First-principles data

In the lab, SiO2 (P41212) shows a volume of 14.40 Å³/atom (338 K, diffraction). Within PBE, α-cristobalite SiO2 [P41212] is found to have a V/N of 13.5 Å^3/atom.

Within SevenNet-0 (machine-learned potential), trigonal MgSiN$_2$ (magnesium silicon nitride) [P3m1, No. 156] is found to have a V/N of 11.2 Å^3/atom.